DFT results

r2SCAN+U predicts that orthorhombic Na₄Li₆Cr₅F₂₄ [Fddd, no. 70] has a density of 3.10 g/cm³ and an energy above competing phases of 41 meV/atom. r2SCAN predicts that tetragonal Mo₄NiSiB₂ [I4/mcm, no. 140] has a formation energy of -0.38 eV/atom. HSE06 predicts that monoclinic Na₂TiS₃ [C2/m, no. 12] has a theoretical least direct gap of 2.25 eV. r2SCAN gives tetragonal yttrium tetraboride [P4/mbm, no. 127] (NM calculation) a formation energy of -0.66 eV/atom. Experimentally, YB4 (UB4 type, P4/mbm) has a formation enthalpy of -261.7 kJ/mol, or -0.5425 eV/atom (298 K, reaction calorimetry with Pt). r2SCAN predicts that tetragonal Al₂VO₄ [P4₁22, no. 91] has a largest atomic moment of 2.04 μB, a magnetisation of 0.00 T and a lead of parallel spins over the best other order of -314 meV per magnetic atom. r2SCAN predicts that Ti5SiAs2 [Cmcm] has a net magnetic moment of 0.00 μB/atom. r2SCAN predicts that monoclinic Er₂CoGe₂ [C2/m, no. 12] has a mass that the first step takes up as O2 of 2.2 %. r2SCAN+U gives CoNb2O6 [P42/mnm] a formation energy of -2.64 eV/atom. r2SCAN gives Ag2FeO2 [P-3m1] a net magnetic moment of 0.00 μB/atom. PBE gives CrV2N3 [R-3m] (no spin) a shear modulus of 250 GPa and a Young's modulus of 601 GPa. PBE gives tetragonal TmCoIn₅ [P4/mmm, no. 123] a bulk modulus of 68 GPa. r2SCAN+U fit to orders gives triclinic chromium(II,III) fluoride [P1̄, no. 2] (transition: Néel) a Curie-Weiss temperature by the fit to orders of -533 K. Measurements on Cr2F5 (C2/c) find a Curie-Weiss temperature of -95 K (from the magnetic susceptibility).